Simulation summary

Crystal  Symmetry  Case  lab value  Functional  Calculated band gap [eV]
tetragonal IrTiY2Si2  P-4m2  -  -  DFT-LDA  0.00
antifluorite Rb2O  Fm-3m  under 0.5 GPa pressure  -  DFT (PBEsol)  1.55
hexagonal ZnCdSSe  P6_3mc  (10-10)-plane biaxial strain: +2%, cell clamped out of plane  Cd0.5Zn0.5S0.5Se0.5 (wurtzite, P63mc): band gap 2.45 eV (film, 300 K, optical transmission)  HSE06 hybrid DFT  2.04
orthorhombic AuAgMg2O4  Cmmm  -  -  HSE06 hybrid DFT  0.00